DFT results

DFT-PBE run on PtCo₂As₂ in Ibam finished: mean atomic volume = 14.6 Å^3/atom
DFT (LDA) run on WMoO₆ in P4/mmm finished: formation enthalpy = -2.38 eV per atom
optB88-vdW run on PbSi₂C₃ in P3m1 (remark: doubtful: it includes the strain energy of another functional's geometry) finished: formation enthalpy = 0.53 eV per atom
DFT-PBE run on ZnSiPAs in R3m, biaxial ε∥ = -1%, (0001) plane finished: a = 3.864 angstrom, unit cell dimension c = 19.21 angstrom, calculated density = 3.998 g/cc, average nearest-neighbour interatomic distance = 2.345 angstrom, shortest center-to-vertex distance in the As coordination polyhedron = 2.305 angstrom, longest center-to-vertex distance in the As coordination polyhedron = 2.368 angstrom
DFT-PBE run on bismuth niobate in Pnna finished: mean atomic volume = 14.5 Å^3/atom; vs experiment: volume = 13.83 Å³/atom (diffraction)
DFT-PBEsol run on Ru₂PtNi in P3m1, biaxial ε∥ = -0.5%, (0001) plane finished: mean atomic volume = 13.1 Å^3/atom
DFT-PBEsol run on Ga3N2As in P3m1 (remark: doubtful) finished: DOS within ~0.4 eV of EF = 0.134 states/eV per atom
PBE+U run on Mg₂₃Eu₆Si in Fm-3m finished: mean atomic volume = 27.2 Å^3/atom
HSE06@PBE run on zinc silicate phase II, biaxial ε∥ = +0.75%, (001) plane finished: calculated bandgap energy = 4.65 eV; vs experiment: unstrained Zn2SiO4 (willemite, R-3): band gap = 5.4 eV
DFT-PBE run on Au₆InSn in P4/mmm (remark: doubtful) finished: mean atomic volume = 19.4 Å^3/atom
DFT-PBEsol run on rock-salt lanthanum antimonide, biaxial ε∥ = +0.5%, (001) plane finished: average Fermi velocity = 5.962 10⁵ m/s, elastic strain energy = 0.813 meV/atom, mean in-plane normal stress in the tension-positive convention = 0.749 GPa
DFT-PBE run on NbAl₅ in P6₃22, +0.8% [0001] uniaxial strain finished: mean atomic volume = 16.4 Å^3/atom